Task: estimate the r2SCAN result for tetragonal Li6NBr2Cl (I4/m).
Answer: volume 16.6 Å³ per atom

Q: What does r2SCAN+rVV10 give for tetragonal radium lanthanum zinc sulfide (RaLa2ZnS5) (I4/mcm)?
A: The volume is 24.4 Å³ per atom.

Q: What does r2SCAN give for monoclinic intermetallic Sc2Zn2Ga (C2/m)?
A: The volume is 18.3 Å³ per atom.

Q: What does r2SCAN+rVV10 give for tetragonal cesium rubidium lead chloride (CsRbPbCl4) (I4mm)?
A: The volume is 37.4 Å³ per atom.

Q: What does r2SCAN give for tetragonal intermetallic IrPd8 (I4/mmm)?
A: The volume is 14.9 Å³ per atom.

Task: estimate the r2SCAN+rVV10 result for rhombohedral K8H3Cl4F (R-3m).
Answer: volume 25.7 Å³ per atom

Q: What does r2SCAN+rVV10 give for orthorhombic Cs2RhOCl5 (Cmcm)?
A: The volume is 27.3 Å³ per atom.

Task: estimate the r2SCAN+rVV10 result for cubic Cs2SrGeCl6 (Fm-3m).
Answer: volume 32.2 Å³ per atom

Q: What does r2SCAN give for Ba2HfVS6 (Fm-3m)?
A: The volume is 23.1 Å³ per atom.

Q: What does r2SCAN+rVV10 give for monoclinic C4H6MnN6O3 (P2_1/c)?
A: The volume is 10.8 Å³ per atom.
When it is measured, the volume is 11.75 Å³/atom (123 K, diffraction).

Task: estimate the r2SCAN+rVV10 result for monoclinic hafnium titanium selenide (HfTiSe4) (P2/m).
Answer: volume 23.7 Å³ per atom

Task: estimate the r2SCAN result for ZrCrAl (Amm2).
Answer: volume 17.6 Å³ per atom

Q: What does r2SCAN give for tetragonal intermetallic Rh4Ir5 (I4/mmm)?
A: The volume is 14.0 Å³ per atom.

Task: estimate the r2SCAN+U result for monoclinic potassium thallium tungsten fluoride (KTl2WF6) (P2_1/c).
Answer: volume 18.6 Å³ per atom

Task: estimate the r2SCAN+rVV10 result for Ra4SnI4 (C2/m).
Answer: volume 49.4 Å³ per atom

Task: estimate the r2SCAN result for triclinic silver chromium tantalum sulfide (Ag2Cr3TaS8) (P1).
Answer: volume 21.0 Å³ per atom

Task: estimate the r2SCAN+rVV10 result for triclinic cesium thallium tin sulfide (CsTlSnS3) (P-1).
Answer: volume 32.1 Å³ per atom

Task: estimate the r2SCAN result for tetragonal intermetallic TiMoGa (I4/mmm).
Answer: volume 16.1 Å³ per atom

Q: What does r2SCAN give for Ba3Ge2Si2 (C2/m)?
A: The volume is 30.7 Å³ per atom.

Task: estimate the r2SCAN result for orthorhombic intermetallic RuCuZn4 (Cmmm).
Answer: volume 16.1 Å³ per atom

Task: estimate the r2SCAN result for La2ScMg3 (P4/mmm).
Answer: volume 28.6 Å³ per atom

Task: estimate the r2SCAN result for rhombohedral iron nickel silicide (Fe3NiSi4) (R3).
Answer: volume 10.8 Å³ per atom

Task: estimate the r2SCAN result for hexagonal gadolinium cobalt boride (Gd3Co11B4) (P6/mmm).
Answer: volume 11.9 Å³ per atom

Q: What does r2SCAN give for hexagonal Pr3NbO4Cl6 (P6_3/m)?
A: The volume is 20.2 Å³ per atom.